Benchmark for CoSn-type FeSn

### Band gap
| source | value | notes |
|---|---|---|
| DFT-r2SCAN | 0.00 eV | calculated |
| DFT-PBE | 0.00 eV | calculated |
| DFT-HSE06 | 0.00 eV | calculated |
| lab | 0 eV | metallic, no gap |

### Plasma energy
| source | value | notes |
|---|---|---|
| DFT-r2SCAN | 4.89 eV | calculated |
| lab | 2.38 eV | single crystal, along c |
| lab | 1.62 eV | single crystal, in the basal plane |